LaTiGe3 [P63/mmc] by r2SCAN → mean atomic volume 20.4 Å^3/atom
MnNi2Bi [Fm-3m] by r2SCAN+rVV10 → mean atomic volume 14.7 Å^3/atom
Li4MoO4 [Cmcm] by r2SCAN → mean atomic volume 10.2 Å^3/atom
Cs8AuTl3In5Ga3 [R3c] by r2SCAN+rVV10 → mean atomic volume 40.7 Å^3/atom
Cr2ZnGe [P63/mmc] by r2SCAN → mean atomic volume 15.7 Å^3/atom
Ru3Bi5 [P21/m] by r2SCAN+rVV10 → mean atomic volume 28.3 Å^3/atom
Mn3IrBe [P4mm] by r2SCAN → mean atomic volume 13.2 Å^3/atom
Cu2MoO3 [C2/m] by r2SCAN → mean atomic volume 11.6 Å^3/atom
BaMgSe2 [Pnma] by r2SCAN+rVV10 → mean atomic volume 28.1 Å^3/atom
CuTiS2 [C2/m] by r2SCAN+rVV10 → mean atomic volume 16.2 Å^3/atom
TaAu2 [I4/mmm] by r2SCAN → mean atomic volume 17.4 Å^3/atom
NiScAlS4 [Cmc21] by r2SCAN+rVV10 → mean atomic volume 18.8 Å^3/atom
BiSc3O6 [Pc] by r2SCAN+rVV10 → mean atomic volume 12.3 Å^3/atom
NiAlTaO6 [P6322] by r2SCAN+U → mean atomic volume 9.5 Å^3/atom
Mg2ZnSeS2 [Cmc21] by r2SCAN → mean atomic volume 22.8 Å^3/atom
CuSiO3 [Pbca] by r2SCAN+U+rVV10 → mean atomic volume 10.7 Å^3/atom; vs experimental value: CuSiO3 (R-3): volume 15.50 Å³/atom (diffraction)